1. GeTi3O8 (space group P2/m): hybrid DFT (HSE06) computed E_gap 3.19 eV
2. Cu2WS2Se2, 2D sheet, +1.6% in-plane biaxial strain: GLLB-SC computed E_gap 2.19 eV
3. ZrO2 (space group P42/nmc): PBE0 computed E_gap 6.49 eV [experiment: band gap 5.8 eV (tetragonal)]
4. PbSnPAs (space group R3m): vdW-DF-cx (remark: doubtful: the gap is so narrow that the bands may be crossed or inverted) computed E_gap 0.09 eV
5. ordered In0.5Al0.5P (space group P-4m2): GW (G0W0@PBE) computed E_gap 2.03 eV [experiment: In0.5Al0.5P (zincblende random alloy, F-43m): smallest direct gap 2.6 eV (film, low-temperature optical absorption)]
6. cubic ZnSe: GW (G0W0@LDA) computed E_gap 1.83 eV [experiment: band gap 2.6 eV (cubic)]
7. AuBi4 (space group Ccce), fixed AuSn4 cell: LDA (VWN) computed E_gap 0.00 eV
8. GeBiInTe4, sheet, -1% biaxial strain in its plane: DFT-LDA computed E_gap 0.35 eV
9. VW3S7Se (space group P3m1), fixed NbW3S7Se cell: revTPSS computed E_gap 0.00 eV
10. MoGeSi (space group Cmcm), biaxial ε_∥ = -1%, (010) plane: DFT (PBE) computed E_gap 0.00 eV
11. AgSbTeSe (space group R3m): RPBE computed E_gap 0.00 eV
12. CaHfO3 (space group Pm-3m), fixed CaTiO3 cell: DFT (PBE) computed E_gap 3.89 eV
13. ZrWS4 (space group P2/m): GFN1-xTB (tight binding) (remark: doubtful: it relaxed to a cell whose proportions differ from the given one's by over 8%) computed E_gap 0.00 eV
14. MgCl2 (space group P42/mnm), biaxial ε_∥ = -2%, (001) plane: GW (G0W0@LDA) computed E_gap 7.18 eV [experiment: unstrained MgCl2 (R-3m): band gap 9.2 eV]
15. AuTe2I (space group Pmma), biaxial ε_∥ = -1%, (001) plane: DFT (PBE) computed E_gap 0.00 eV
16. MoPt2Si3 (space group Pmc21): WC computed E_gap 0.00 eV
17. BaSrZrSnO6 (space group F-43m): HSE06@PBE computed E_gap 6.17 eV
18. ScIn2GaN4 (space group P3m1), +1.2% biaxial strain in the (0001) plane: hybrid DFT (HSE06) computed E_gap 1.78 eV
19. ordered NbAs0.5P0.5 (space group Cm), +1% [100] uniaxial strain: DFT (PBE) computed E_gap 0.00 eV
20. TiGeO4 (space group F-43m): PBE0 computed E_gap 6.64 eV
21. CuAlGeSe4 (space group I-4), biaxial ε_∥ = -1%, (100) plane: DFT (PBEsol) computed E_gap 0.91 eV [experiment: unstrained CuAlGeSe4 (tetragonal): band gap 2.25 eV]
22. TiGa (space group P4/nmm): SCAN computed E_gap 0.00 eV
23. ordered LiTa0.5Nb0.5O3 (space group Amm2), biaxial ε_∥ = +0.75%, (100) plane: HSE06@PBE computed E_gap 5.42 eV
24. WTe2, sheet: HSEsol (remark: doubtful: the step to a band edge, which was taken from another method's bands, may not hold here) computed E_gap 1.76 eV
25. ordered Mg0.5Zn0.5O (space group Pm), [001]–[010] shear strain: +2.25%: GLLB-SC computed E_gap 3.81 eV [experiment: Mg0.5Zn0.5O (alloy): band gap 4.5 eV (film, metastable solid solution)]
26. MgSn5O6 (space group P4mm): PBE0@PBE computed E_gap 1.53 eV
27. AlB2N2P (space group Cm): PBE+D3(BJ) computed E_gap 0.61 eV
28. Rb3TiF6 (space group I4/mmm): DFT (PBE) computed E_gap 0.00 eV
29. rock-salt MgS: GW (G0W0@PBE) computed E_gap 4.27 eV
30. CaCl2 (space group Pnnm), fixed CaBr2 cell: PBE0 computed E_gap 7.27 eV [experiment: unstrained CaCl2 (Pnnm): band gap 10.5 eV (single crystal, XPS and quantum yield)]
31. BSb (space group P-6m2): HSE06@PBE (remark: doubtful: the step to a band edge, which was taken from another method's bands, may not hold here) computed E_gap 0.28 eV
32. ordered In0.5Ga0.5Sb0.25As0.75 (space group R3m): B3LYP computed E_gap 0.00 eV